Computed values

In experiments on unstrained Ni3Fe (Cu3Au type, Pm-3m), the saturation moment per atom is 1.2 μB (ordered, approximate). When Ni3Fe (I4/mmm) (+2.4% biaxial strain in the (001) plane) is calculated with DFT-PBE, the magnetization M is 1.1 μB per atom.
We ran DFT-PBEsol on Li2FeO3 (C2/m) (-2% biaxial strain in the (001) plane) and found that its magnetization M is 0.3 μB per atom.
When Cr$_2$NBr (P3m1) is calculated with DFT-PBE (remark: doubtful), the magnetization M is 0.2 μB per atom.
We ran DFT-PBE on Zr9V4Co (P63/mmc) and found that its magnetization M is 0.0 μB per atom.
When MnFeCo$_3$Pt$_3$ (R$\bar{3}$m) is calculated with DFT-PBE, the magnetization M is 1.5 μB per atom.
When B2 CoHf is calculated with RPBE, the magnetization M is 0.5 μB per atom.
We ran DFT-PBE on FePd9 (P-6m2) (on the lattice of FeCo9) and found that its magnetization M is 0.3 μB per atom.
We ran DFT-PBE on MnNiAgGa (P4mm) and found that its magnetization M is 0.8 μB per atom.
As measured, NaFeO2 (R-3m) has a saturation moment per atom of 1.25 μB (in a saturating field, pulsed-field magnetization to 25 T). When sodium ferrite (C2/m) is calculated with vdW-DF2, the magnetization M is 0.0 μB per atom.
When MnFeP2O6 (Cm) (on the lattice of MnFeAs2O6) is calculated with PBEsol+U, the magnetization M is 0.9 μB per atom.
Measurements on Ni (Fm-3m) find a saturation moment per atom of 0.616 μB (near 0 K). When nickel is calculated with DFT (r2SCAN), the magnetization M is 0.7 μB per atom.
When Fe$_4$PtNi$_3$ (P4/mmm) (+2.25% shear strain between [001] and [110]) is calculated with DFT-PBEsol, the magnetization M is 1.6 μB per atom.
When CoCO3 (R-3c) is calculated with HSEsol, the magnetization M is 0.0 μB per atom.
When cobalt(II) telluride (P6$_3$/mmc) (on the lattice of CrTe) is calculated with DFT (LDA), the magnetization M is 0.7 μB per atom.
When unstrained Pt3Mn (Cu3Au type, Pm-3m) is measured, the saturation moment per atom is 1.03 μB (77 K). We ran MS2 on L12 Pt$_3$Mn (on the lattice of Pt3Zn) and found that its magnetization M is 1.1 μB per atom.
When RuFe$_2$Pt (P4/mmm) (on the lattice of RuFe2Ni) is calculated with DFT-PBE, the magnetization M is 1.4 μB per atom.
We ran PBEsol+U on BaFe2S4 (P6322) and found that its magnetization M is 0.0 μB per atom.
When EuBaHfTiO$_6$ (F$\bar{4}$3m) (-3% biaxial strain in the (001) plane) is calculated with DFT (r2SCAN), the magnetization M is 0.7 μB per atom.
We ran DFT-PBE on ordered W$_{0.5}$Mo$_{0.5}$Co$_3$ (P$\bar{6}$m2) and found that its magnetization M is 0.2 μB per atom.
We ran DFT-PBEsol on FeCoB (Ima2) (-0.75% biaxial strain in the (001) plane) and found that its magnetization M is 1.0 μB per atom.
We ran rSCAN on MnAu (C2/m) (-1% biaxial strain in the (100) plane) and found that its magnetization M is 0.0 μB per atom.
We ran DFT (LDA) on MnFeCo$_3$Ni$_3$ (R$\bar{3}$m) (+1.6% biaxial strain in the (0001) plane) and found that its magnetization M is 1.3 μB per atom.
When PrYO$_2$F$_2$ (R3m) is calculated with hybrid DFT (HSE06), the magnetization M is 0.3 μB per atom.
We ran DFT (r2SCAN) on Cd$_2$MnO$_4$ (Fmmm) and found that its magnetization M is 0.0 μB per atom.